At the DFT-r2SCAN level, Ce₂Np₂S₇ [Imm2, no. 44] shows a volume per atom of 22.5 Å3/atom.
At the DFT-r2SCAN level, Mg₈Au₂In [Imm2, no. 44] shows a volume per atom of 20.6 Å3/atom.
At the r²SCAN+rVV10 level, C₁₆H₁₆N₂O₅Zn [P1̄, no. 2] shows a volume per atom of 9.5 Å3/atom.
At the DFT-r2SCAN level, CuSc₆Se₅ [C2/m, no. 12] shows a volume per atom of 20.3 Å3/atom.
At the DFT-r2SCAN level, Na₄SiS₄ [P4̄2₁c, no. 114] shows a volume per atom of 22.1 Å3/atom.
According to DFT-r2SCAN, Cs3Sn2(SO4)2Cl3 [C2/m] has a volume per atom of 23.8 Å3/atom.
According to DFT-r2SCAN, Co₄Ni₁₅Pd [P4/mmm, no. 123] has a volume per atom of 10.9 Å3/atom.
At the r²SCAN+rVV10 level, Sr₂Ag₄Sb₃As [P4̄m2, no. 115] shows a volume per atom of 24.8 Å3/atom.
According to r²SCAN+rVV10, ordered Ga₀.₅Al₀.₅S [C2/c, no. 15] has a volume per atom of 23.3 Å3/atom.
According to r²SCAN+rVV10, ThIrBi [F4̄3m, no. 216] has a volume per atom of 26.2 Å3/atom.
According to r²SCAN+U, CaMnF4 [P4/nbm] has a volume per atom of 12.8 Å3/atom.
According to DFT-r2SCAN, Cr₅Mn [Cmmm, no. 65] has a volume per atom of 13.3 Å3/atom.
At the DFT-r2SCAN level, La2RuAuIn [P21/m] shows a volume per atom of 25.7 Å3/atom.
At the r²SCAN+rVV10 level, Tl₃Pu₂TiTe₆ [C2/m, no. 12] shows a volume per atom of 33.3 Å3/atom.
According to r²SCAN+rVV10, LaI2 [I4/mmm] has a volume per atom of 36.1 Å3/atom. In the lab, it shows a volume of 35.81 Å³/atom (diffraction).
At the r²SCAN+rVV10 level, C₂₄H₂₀Cd₂Cl₂N₁₂O₂ [P1̄, no. 2] shows a volume per atom of 11.3 Å3/atom.
At the DFT-r2SCAN level, LaSi₁₀ [P6₃/mmc, no. 194] shows a volume per atom of 17.2 Å3/atom.
At the DFT-r2SCAN level, Tl₂PaSbO₆ [Fm3̄m, no. 225] shows a volume per atom of 14.8 Å3/atom.
At the r²SCAN+U level, CoMn₂Ti₃(PO₄)₆ [P1, no. 1] shows a volume per atom of 12.4 Å3/atom.
At the DFT-r2SCAN level, Pd₂P₂O₇ [C2/m, no. 12] shows a volume per atom of 12.7 Å3/atom.
According to r²SCAN+rVV10, Cs2SrSn2Se4 [C2/m] has a volume per atom of 34.3 Å3/atom.
According to DFT-r2SCAN, LaPd₄Ga [Cmmm, no. 65] has a volume per atom of 18.1 Å3/atom.
At the DFT-r2SCAN level, TiTaVIr [F4̄3m, no. 216] shows a volume per atom of 15.3 Å3/atom.
At the DFT-r2SCAN level, MgHf [P4/nmm, no. 129] shows a volume per atom of 22.5 Å3/atom.